Computed values

Task: estimate the revTPSS result for phosphorus incorporated on the oxygen sublattice (next to 1 Nb) in B-Nb2O5 (space group C2/c) (substitution level 1/20) (remark: doubtful).
Answer: net spin moment of the cell 0.452 μB and largest spin moment on one atom 0.171 μB

Q: What does GGA-PBEsol give for the orthorhombic MnCoF4 (100) surface (space group Cmmm) (6.7 Å thick layer) (remark: not the ground state)?
A: The largest spin moment on one atom is 3.925 μB.

Q: What does GGA-PBEsol give for a neutral vacant silicon site (next to 4 Pt, 3 Si and 3 Zr) in orthorhombic ZrPtSi2 (space group Pmn21) (32 atoms/cell)?
A: The mean outward shift of the defect site's first shell of neighbours is -0.016 Å and the largest shift of a host atom is 0.214 Å.

Q: What does GGA-PBEsol give for a neutral vacant tungsten site in trigonal WMoCSi (space group P3m1) (36 atoms/cell)?
A: The mean outward shift of the defect site's first shell of neighbours is 0.086 Å and the largest shift of a host atom is 0.168 Å.

Q: What does GGA-PBE give for tetragonal NaLiSc2Te4 (space group P4/mmm)?
A: The lattice constant a is 6.032 Å and the lattice constant c is 5.854 Å.

Task: estimate the PET-MAD-S 1.6 (machine-learned potential) result for rhombohedral LiWO3 (space group R-3c).
Answer: volume 10 Å³ per atom

Task: estimate the GGA-PBE result for the tetragonal Be3Ni (100) surface (space group I4/mmm) (4.7 Å thick layer).
Answer: density of states within about 0.2 eV of the Fermi level 0.394 states/eV per atom

Task: estimate the GGA-PBEsol result for a (001)-oriented film of MoFe2B4 (thickness ≈ 12 Å).
Answer: magnetic moment 0.3 μB per atom

Task: estimate the GGA-PBEsol result for a neutral vacant tin site in rhombohedral CdSnPAs (space group R3m) (28 atoms/cell).
Answer: density of states within about 0.4 eV of the Fermi level 0.276 states/eV per atom

Q: What does WC give for tetragonal PrSbTe (space group P4/nmm)?
A: The density of states within about 0.2 eV of the Fermi level is 4.483 states/eV per atom, the spin polarisation near the Fermi level is 95.92 % and the largest spin moment on one atom is 2.013 μB.

Q: What does GGA-PBEsol give for ZnHg3S2Te2 (space group P3m1)?
A: The density is 7.258 g/cm³, the mean distance to the nearest neighbour is 2.534 Å, the lattice constant a is 4.295 Å, the lattice constant c is 14.13 Å, the mean distance from Zn to its 4 nearest neighbours is 2.553 Å and the mean distance from Hg to its 4 nearest neighbours is 2.669 Å.

Q: What does PET-OMat-S (machine-learned potential) give for a neutral Cu interstitial in Pb3S2Se (space group I4/mmm) (30-atom cell, from the pure elements)?
A: The formation energy is 1.0 eV.

Task: estimate the GGA-PBE result for cubic perovskite BaTiO3.
Answer: highest zone-centre vibration of the computed cell 706.7 cm⁻¹

Q: What does r²SCAN give for the (100) surface of AgIn (space group C2/m) (14.3 Å film)?
A: The density of states within about 0.2 eV of the Fermi level is 0.301 states/eV per atom.

Q: What does revTPSS give for cubic YbO (space group Fm-3m)?
A: The volume is 13 Å³ per atom.
Experiment gives YbO (Fm-3m) a volume of 14.35 Å³/atom (diffraction).

Q: What does GGA-PBEsol give for orthorhombic ordered NiGe0.5Si0.5 (space group Pmn21)?
A: The formation energy is -0.5 eV per atom.

Task: estimate the rVV10 result for the tetragonal ThCo2Si2 (100) surface (space group I4/mmm) (8.0 Å thick layer) (remark: doubtful: it includes the strain energy of another functional's geometry).
Answer: surface energy 1.8 J/m²

Q: What does MACE-MPA-0 (machine-learned potential) give for rhombohedral Sc2GaAlS6 (space group R3)?
A: The elastic constant C44 is 30.44 GPa and the highest zone-centre vibration of the computed cell is 334.1 cm⁻¹.

Q: What does RPBE give for rhombohedral Li3InGa (space group R3m)?
A: The elastic constant C33 is 79.00 GPa and the elastic constant C44 is 21.42 GPa.

Task: estimate the revPBE result for FeB-type HfSi.
Answer: density of states within about 0.2 eV of the Fermi level 0.227 states/eV per atom

Q: What does GGA-PBEsol give for phosphorus incorporated on the oxygen sublattice in rhombohedral Al2O3 (space group R-3) (substitution level 1/24)?
A: The calculated widest gap near the Fermi level is 2.608 eV and the calculated gap between filled and empty levels is 0.717 eV.
When undoped Al2O3 (phase not stated) is measured, the band gap is 8.8 eV (approximate).

Task: estimate the HSE06 result for the trigonal ordered Ga0.5Al0.5N (11-20) surface (space group P3m1) (9.4 Å thick layer).
Answer: calculated smallest direct gap 3.614 eV

Q: What does PBE+D3(BJ) give for a freestanding sheet of monoclinic HfPt2S6 (space group C2/m) (2L)?
A: The electron affinity is 4.8 eV.

Task: estimate the HSE06 result for a neutral tin antisite on the germanium site (site 3 of 7) in orthorhombic ordered Sn0.125Ge0.875 (space group Pmm2) (32 atoms/cell).
Answer: calculated gap between filled and empty levels 0.113 eV